DFT results

Q: What does DFT-LDA give for Sn2Hg2Se3Te (Pmmm)?
A: The calculated VBM–CBM gap is 0.00 eV.

Q: What does PW91 give for cubic perovskite CsPbI3 (pressurized to 2 GPa)?
A: The calculated VBM–CBM gap is 1.09 eV.

Task: estimate the revPBE+D3(BJ) result for In2PAs (Pmn2_1).
Answer: calculated VBM–CBM gap 0.23 eV

Experimentally, unstrained Si3N4 (amorphous) has a band gap of 5.0 eV (stoichiometric).
Task: estimate the PBE0@PBE result for Si3N4 (I-43d) (on the lattice of Ge3N4).
Answer: calculated VBM–CBM gap 4.61 eV

Task: estimate the GGA-PBE result for MnMoSi2 (P2_1).
Answer: calculated VBM–CBM gap 0.00 eV

Q: What does GGA-PBEsol give for Ti3TaNb2C6 (P2/m) (+3% shear strain between [100] and [001])?
A: The calculated VBM–CBM gap is 0.00 eV.

Task: estimate the GGA-PBEsol result for ZnWO4 (F-43m).
Answer: calculated VBM–CBM gap 5.08 eV

Q: What does LDA (VWN) give for ZrRuN2 (R-3m) (+1.5% uniaxial strain along [11-20])?
A: The calculated VBM–CBM gap is 0.36 eV.

Q: What does PBE0 give for KScBr4 (Cmmm) (+4.5% shear strain between [001] and [100])?
A: The calculated VBM–CBM gap is 4.52 eV.

Task: estimate the WC result for TaWMo2As4 (P-6m2).
Answer: calculated VBM–CBM gap 0.00 eV

When ZnTe (cubic, F-43m) is measured, the band gap is 2.25 eV (300 K).
Q: What does r²SCAN give for ZnTe (R3m)?
A: The calculated VBM–CBM gap is 1.78 eV.

When unstrained Ta2O5 (phase not stated) is measured, the band gap is 3.9 eV.
Q: What does GGA-PBE give for Ta2O5 (Cmmm) (+3% uniaxial strain along [001])?
A: The calculated VBM–CBM gap is 2.08 eV.

Task: estimate the HSE06@PBE result for CdInGaO4 (Imma).
Answer: calculated VBM–CBM gap 2.42 eV

Q: What does optB86b-vdW give for FeCoNi2 (Pmm2) (+0.5% uniaxial strain along [001])?
A: The calculated VBM–CBM gap is 0.00 eV.

Q: What does r²SCAN give for LuInO3 (R-3c)?
A: The calculated VBM–CBM gap is 1.91 eV.

When RuSi0.5Ge0.5 (alloy, P213) is measured, the band gap is 0.2 eV (electrical transport).
Q: What does DFT-LDA give for Ru2GeSi (P2_1) (remark: doubtful: the gap is so narrow that the bands may be crossed or inverted)?
A: The calculated VBM–CBM gap is 0.12 eV.

Q: What does PBE+D3(BJ) give for Ga3Al2P3As2 (Imm2)?
A: The calculated VBM–CBM gap is 1.46 eV.

Task: estimate the HSEsol result for BZrN2Cl (I-4m2).
Answer: calculated VBM–CBM gap 3.77 eV

Q: What does HSE06@PBE give for La4Y2O9 (C2/m) (pressurized to 15 GPa)?
A: The calculated VBM–CBM gap is 5.42 eV.

Q: What does BLYP give for HgBa2CuO4 (P4/mmm) (+1.5% biaxial strain in the (001) plane)?
A: The calculated VBM–CBM gap is 0.00 eV.

Task: estimate the PBE0@PBE result for In4TeSe2S (P3m1).
Answer: calculated VBM–CBM gap 1.21 eV

In experiments on BaZrO3 (cubic perovskite, Pm-3m) at ambient pressure, the band gap is 5.3 eV.
Task: estimate the HSE result for cubic perovskite BaZrO3 (pressurized to 3 GPa).
Answer: calculated VBM–CBM gap 4.67 eV

Experimentally, ZrTiO4 (alloy, Pbcn) has a band gap of 3.65 eV (diffuse reflectance at room temperature).
Task: estimate the HSE result for ZrTiO4 (I-4m2).
Answer: calculated VBM–CBM gap 3.83 eV

Experiment gives CuCr2Se4 (Fd-3m) a band gap of 0 eV (spinel, metallic, no gap).
Task: estimate the HSE result for spinel CuCr2Se4.
Answer: calculated VBM–CBM gap 0.00 eV